Calculated properties

compound & symmetry & system & measured & functional & remark & result \\
\hline
CaMg$_{2}$Te$_{3}$ & Cmc2$_{1}$, #36 & - & - & DFT (r2SCAN) & - & volume 36.9 Å³ per atom \\
Al(N$_{3}$)$_{3}$ & R$\bar{3}$, #148 & - & - & DFT (r2SCAN) & - & volume 20.2 Å³ per atom \\
CsRb$_{2}$TlAt$_{4}$ & R$\bar{3}$m, #166 & - & - & r2SCAN+rVV10 & - & shear modulus 8 GPa; Young's modulus 21 GPa \\
BaGe(BO$_{3}$)$_{2}$ & R$\bar{3}$c, #167 & - & - & hybrid DFT (HSE06) & - & calculated least direct gap 6.40 eV \\
Sc3RhC4 & Immm & - & - & DFT (r2SCAN) & - & density 5.12 g/cm³; energy above competing phases 5 meV/atom; cohesive energy 6.60 eV/atom; states at Fermi level 0.31 per eV per atom \\
Lu$_{2}$NiO$_{5}$ & Pnma, #62 & - & - & r2SCAN+U & - & density 8.68 g/cm³; energy above competing phases 149 meV/atom; states at Fermi level 0.26 per eV per atom \\
LaCr$_{3}$Sn & P4/nmm, #129 & - & - & DFT (r2SCAN) & - & largest atomic moment 3.13 μB; magnetisation 0.34 T; size of the spin polarisation at Fermi level 26 % \\
RbF & Cmcm, #63 & - & RbF (rock salt, Fm-3m): band gap = 10.3 eV (mostly low-temperature values) & hybrid DFT (HSE06) & - & calculated band gap 7.87 eV \\
YCrS$_{3}$ & R3c, #161 & - & - & hybrid DFT (HSE06) & - & calculated least direct gap 1.48 eV \\
Ba$_{2}$InTaO$_{6}$ & Fm$\bar{3}$m, #225 & - & - & r2SCANh & - & calculated band gap 5.70 eV \\
Sr$_{2}$Cu$_{2}$IrO$_{5}$ & I4/mmm, #139 & - & - & DFT (r2SCAN) & - & volume 12.8 Å³ per atom \\
TiRu$_{3}$B$_{2}$ & Pmm2, #25 & - & - & DFT (r2SCAN) & - & volume 11.2 Å³ per atom \\
VCu$_{3}$P$_{2}$ & R$\bar{3}$m, #166 & - & - & r2SCAN+rVV10 & - & largest atomic moment 1.83 μB; magnetisation 0.00 T; size of the spin polarisation at Fermi level 0.00 %; lead of parallel spins over the best other order -59 meV per magnetic atom \\
BeV$_{3}$N$_{4}$ & P6$_{3}$mc, #186 & - & - & DFT (r2SCAN) & - & density 5.47 g/cm³; energy above competing phases 57 meV/atom; cohesive energy 5.83 eV/atom; states at Fermi level 0.26 per eV per atom \\
(210)-oriented PdIn surface & P2$_{1}$3, #198 & - & - & DFT-PBEsol & - & work function 4.38 eV \\
PtIrBr$_{7}$ & P2$_{1}$/c, #14 & - & - & r2SCAN+rVV10 & - & net moment 0.00 μB per atom \\
(10$\bar{1}$1)-oriented Zn$_{2}$ScGaS$_{5}$ surface & R3m, #160 & - & - & r2SCAN+rVV10 & perhaps lowered by a distortion & surface energy 0.43 J/m² \\
NbMoMn3P5 & C2221 & - & - & r2SCAN+rVV10 & - & net moment 0.00 μB per atom \\
(0001)-oriented AgSbTe surface & P3m1, #156 & - & - & r2SCAN+rVV10 & - & surface energy 0.26 J/m² \\
Ra$_{6}$Bi$_{2}$O$_{11}$ & P1, #1 & - & - & DFT (r2SCAN) & - & density 8.59 g/cm³; energy above competing phases -51 meV/atom; cohesive energy 4.53 eV/atom \\
Ti3Ni4As4 & Pm & - & - & r2SCAN+rVV10 & - & energy of formation -0.77 eV per atom \\
(11$\bar{2}$0)-oriented B$_{5}$C$_{2}$N$_{5}$ surface & P3m1, #156 & - & - & DFT (r2SCAN) & - & surface energy 3.38 J/m² \\
ZnRu$_{2}$O$_{5}$ & Pmn2$_{1}$, #31 & - & - & DFT (r2SCAN) & - & volume 10.8 Å³ per atom \\
Co$_{5}$Al & Cmmm, #65 & - & - & r2SCAN with spin-orbit coupling, self-consistent & - & self-consistent anisotropy constant K in r2SCAN 0.32 MJ/m³; self-consistent anisotropy energy per magnetic atom in r2SCAN 0.027 meV \\
Sc$_{3}$TiO$_{2}$N$_{2}$ & P4/mmm, #123 & without spin polarization & - & DFT (r2SCAN) & - & bulk modulus 219 GPa \\
ZrO$_{2}$ & Pa$\bar{3}$, #205 & - & ZrO2 (monoclinic, P21/c): smallest direct gap = 5.3 eV (electron energy loss spectroscopy); ZrO2 (phase not stated): band gap = 5.8 eV (gate oxide) & hybrid DFT (HSE06) & - & calculated least direct gap 5.61 eV; calculated band gap with spin-orbit coupling 4.89 eV \\
GaMoO$_{2}$ & P2$_{1}$/m, #11 & without spin polarization & - & DFT (r2SCAN) & - & density 6.74 g/cm³; cohesive energy 5.10 eV/atom \\
TiNi & Pnma, #62 & - & TiNi (austenite, Pm-3m): Young's modulus = 83 GPa; TiNi (phase not stated): shear modulus = 27 GPa (parent (austenite) phase) & DFT (r2SCAN) & - & shear modulus 58.2 GPa; Young's modulus 155 GPa \\
D03 Fe$_{3}$Co & Fm$\bar{3}$m, #225 & - & - & DFT (r2SCAN) & - & bulk modulus 203 GPa \\
NiCoSnO$_{5}$ & P2$_{1}$/c, #14 & - & - & r2SCAN+U+rVV10 & - & density 6.62 g/cm³; energy above competing phases 60 meV/atom \\
Al2Sn2O5 & P-1 & - & - & r2SCAN+rVV10 & - & energy of formation -2.46 eV per atom \\
MnNbN & P4/nmm, #129 & - & - & DFT (r2SCAN) & - & density 7.66 g/cm³; energy above competing phases 85 meV/atom; cohesive energy 5.62 eV/atom; states at Fermi level 0.47 per eV per atom \\